{"compound": "CuNa₂Cl₃", "space_group": "I4/mmm", "method": "MACE-MPA-0 (machine-learned potential)", "c44 [GPa]": 13.43, "Poisson's ratio ν_H in the Hill approximation": 0.289, "longitudinal sound speed in the polycrystalline material [km s⁻¹]": 3.836, "polycrystalline shear wave velocity [km s⁻¹]": 2.091, "θ_D from the mean sound velocity [K]": 252.2}
{"compound": "SrSi₄O₉", "space_group": "P6̄c2", "method": "SevenNet-l3i5 (machine-learned potential)", "c44 [GPa]": 63.22, "Poisson's ratio ν_H in the Hill approximation": 0.277, "longitudinal sound speed in the polycrystalline material [km s⁻¹]": 8.269, "polycrystalline shear wave velocity [km s⁻¹]": 4.593, "θ_D from the mean sound velocity [K]": 660.7}
{"compound": "CoIrZr₆", "space_group": "I4/mmm", "method": "MACE-MPA-0 (machine-learned potential)", "c44 [GPa]": 49.10, "Poisson's ratio ν_H in the Hill approximation": 0.364, "longitudinal sound speed in the polycrystalline material [km s⁻¹]": 4.544, "polycrystalline shear wave velocity [km s⁻¹]": 2.100, "θ_D from the mean sound velocity [K]": 258.8}
{"compound": "CuK₂", "space_group": "P6/mmm", "method": "HSE06", "c44 [GPa]": 0.64}
{"compound": "Y2PdAg", "space_group": "Fm-3m", "method": "PBEsol", "c44 [GPa]": 33.20, "Poisson's ratio ν_H in the Hill approximation": 0.346, "longitudinal sound speed in the polycrystalline material [km s⁻¹]": 4.127, "polycrystalline shear wave velocity [km s⁻¹]": 2.004, "θ_D from the mean sound velocity [K]": 239.9}
{"compound": "4H-silicon", "method": "GFN1-xTB (tight binding)", "c44 [GPa]": 37.92, "Poisson's ratio ν_H in the Hill approximation": 0.270, "empirical Vickers hardness estimate [GPa]": 6.873, "longitudinal sound speed in the polycrystalline material [km s⁻¹]": 8.248, "polycrystalline shear wave velocity [km s⁻¹]": 4.633, "θ_D from the mean sound velocity [K]": 547.9, "experimental value": "Si (Fd-3m): Vickers hardness 12 GPa, longitudinal speed of sound 8490 m/s (typical value), transverse speed of sound 5.34 km/s; Si (diamond cubic, Fd-3m): Poisson's ratio 0.28 (300 K, (100) orientation); Si (phase not stated): Debye temperature 625 K (100 to 300 K, calorimetric, chosen to fit specific heat at 100-300 K)"}
{"compound": "Ga₅PAs₂Sb₂", "space_group": "I4̄m2", "method": "PET-OMAD-S+D3(BJ) (machine-learned potential)", "c44 [GPa]": 45.75, "Poisson's ratio ν_H in the Hill approximation": 0.275, "empirical Vickers hardness estimate [GPa]": 5.179, "longitudinal sound speed in the polycrystalline material [km s⁻¹]": 4.504, "polycrystalline shear wave velocity [km s⁻¹]": 2.508, "θ_D from the mean sound velocity [K]": 290.1}
{"compound": "MgCoC4N4Se4", "space_group": "I-4", "method": "MACE-MPA-0 (machine-learned potential)", "c44 [GPa]": 6.63, "Poisson's ratio ν_H in the Hill approximation": 0.286, "longitudinal sound speed in the polycrystalline material [km s⁻¹]": 2.431, "polycrystalline shear wave velocity [km s⁻¹]": 1.331, "θ_D from the mean sound velocity [K]": 152.9}
{"compound": "ordered AlAs₀.₂Sb₀.₈", "space_group": "I4̄", "method": "SevenNet-0+D3(BJ) (machine-learned potential)", "c44 [GPa]": 23.36, "Poisson's ratio ν_H in the Hill approximation": 0.354, "empirical Vickers hardness estimate [GPa]": 2.791, "longitudinal sound speed in the polycrystalline material [km s⁻¹]": 4.421, "polycrystalline shear wave velocity [km s⁻¹]": 2.101, "θ_D from the mean sound velocity [K]": 232.8}
{"compound": "Cu₆PdGe", "space_group": "P6̄m2", "method": "SevenNet-l3i5 (machine-learned potential)", "c44 [GPa]": 32.80, "Poisson's ratio ν_H in the Hill approximation": 0.391, "longitudinal sound speed in the polycrystalline material [km s⁻¹]": 4.581, "polycrystalline shear wave velocity [km s⁻¹]": 1.942, "θ_D from the mean sound velocity [K]": 279.1}
{"compound": "RbCrS2O8", "space_group": "P-3", "method": "CHGNet 0.3.0 (machine-learned potential)", "c44 [GPa]": 19.14, "Poisson's ratio ν_H in the Hill approximation": 0.188, "longitudinal sound speed in the polycrystalline material [km s⁻¹]": 3.911, "polycrystalline shear wave velocity [km s⁻¹]": 2.424, "θ_D from the mean sound velocity [K]": 324.1}
{"compound": "Hg₃Mg₃Se₅Te", "space_group": "P3m1", "method": "MACE-MPA-0 (machine-learned potential)", "c44 [GPa]": 12.19, "Poisson's ratio ν_H in the Hill approximation": 0.340, "longitudinal sound speed in the polycrystalline material [km s⁻¹]": 3.266, "polycrystalline shear wave velocity [km s⁻¹]": 1.608, "θ_D from the mean sound velocity [K]": 172.8}
{"compound": "Hg₂CdMgTe₄", "space_group": "R3m", "method": "PBEsol", "c44 [GPa]": 11.26, "Poisson's ratio ν_H in the Hill approximation": 0.352, "longitudinal sound speed in the polycrystalline material [km s⁻¹]": 3.010, "polycrystalline shear wave velocity [km s⁻¹]": 1.437, "θ_D from the mean sound velocity [K]": 148.2}
{"compound": "Ti3GeO", "space_group": "Pm-3m", "method": "r2SCAN", "c44 [GPa]": 59.69, "largest on-site spin moment [μB]": 0.638, "Poisson's ratio ν_H in the Hill approximation": 0.297, "longitudinal sound speed in the polycrystalline material [km s⁻¹]": 6.708, "polycrystalline shear wave velocity [km s⁻¹]": 3.602, "θ_D from the mean sound velocity [K]": 500.2}
{"compound": "Ti3Co3GeSi2", "space_group": "P-6", "method": "SevenNet-0 (machine-learned potential)", "c44 [GPa]": 66.69, "Poisson's ratio ν_H in the Hill approximation": 0.361, "longitudinal sound speed in the polycrystalline material [km s⁻¹]": 6.127, "polycrystalline shear wave velocity [km s⁻¹]": 2.860, "θ_D from the mean sound velocity [K]": 405.4}
{"compound": "V₂SiAs₂S₂", "space_group": "P6̄m2", "method": "PET-MAD-S 1.6 (machine-learned potential)", "c44 [GPa]": 51.53, "Poisson's ratio ν_H in the Hill approximation": 0.323, "longitudinal sound speed in the polycrystalline material [km s⁻¹]": 5.645, "polycrystalline shear wave velocity [km s⁻¹]": 2.887, "θ_D from the mean sound velocity [K]": 369.1}
{"compound": "Al₅In₃PAs₇", "space_group": "R3m", "method": "MACE-MPA-0 (machine-learned potential)", "c44 [GPa]": 23.85, "Poisson's ratio ν_H in the Hill approximation": 0.320, "empirical Vickers hardness estimate [GPa]": 4.271, "longitudinal sound speed in the polycrystalline material [km s⁻¹]": 5.000, "polycrystalline shear wave velocity [km s⁻¹]": 2.572, "θ_D from the mean sound velocity [K]": 292.8}
{"compound": "ScNbMn4", "space_group": "P4/mmm", "method": "PET-OMat-S (machine-learned potential)", "c44 [GPa]": 69.22, "Poisson's ratio ν_H in the Hill approximation": 0.307, "longitudinal sound speed in the polycrystalline material [km s⁻¹]": 5.849, "polycrystalline shear wave velocity [km s⁻¹]": 3.087, "θ_D from the mean sound velocity [K]": 429.3}
{"compound": "CoMo₂", "space_group": "I4/mcm", "method": "EAM (force field)", "c44 [GPa]": 131.9, "Poisson's ratio ν_H in the Hill approximation": 0.284, "longitudinal sound speed in the polycrystalline material [km s⁻¹]": 6.592, "polycrystalline shear wave velocity [km s⁻¹]": 3.618, "θ_D from the mean sound velocity [K]": 494.5}
{"compound": "Pt₂B", "space_group": "P6₃/mmc", "method": "MACE-MPA-0 (machine-learned potential)", "c44 [GPa]": 21.70, "Poisson's ratio ν_H in the Hill approximation": 0.451}
{"compound": "Ti₂S", "space_group": "P6₃/mmc", "system": "lattice parameters set to Ti₂Se values", "method": "PET-MAD-S 1.6 (machine-learned potential)", "c44 [GPa]": 74.99, "Poisson's ratio ν_H in the Hill approximation": 0.226, "longitudinal sound speed in the polycrystalline material [km s⁻¹]": 6.947, "polycrystalline shear wave velocity [km s⁻¹]": 4.135, "θ_D from the mean sound velocity [K]": 525.6}
{"compound": "Sn₂Rh₂YMg", "space_group": "P3̄m1", "method": "MACE-MPA-0 (machine-learned potential)", "c44 [GPa]": 43.06, "Poisson's ratio ν_H in the Hill approximation": 0.322, "longitudinal sound speed in the polycrystalline material [km s⁻¹]": 4.342, "polycrystalline shear wave velocity [km s⁻¹]": 2.224, "θ_D from the mean sound velocity [K]": 271.6}
{"compound": "V8Ru3Pd", "space_group": "P4/mmm", "method": "PET-OMat-S (machine-learned potential)", "c44 [GPa]": 80.23, "Poisson's ratio ν_H in the Hill approximation": 0.326, "longitudinal sound speed in the polycrystalline material [km s⁻¹]": 6.125, "polycrystalline shear wave velocity [km s⁻¹]": 3.112, "θ_D from the mean sound velocity [K]": 434.8}
{"compound": "MgB₂Te₄", "space_group": "I4/m", "method": "SevenNet-l3i5 (machine-learned potential)", "c44 [GPa]": 10.33, "Poisson's ratio ν_H in the Hill approximation": 0.285, "longitudinal sound speed in the polycrystalline material [km s⁻¹]": 3.026, "polycrystalline shear wave velocity [km s⁻¹]": 1.659, "θ_D from the mean sound velocity [K]": 181.4}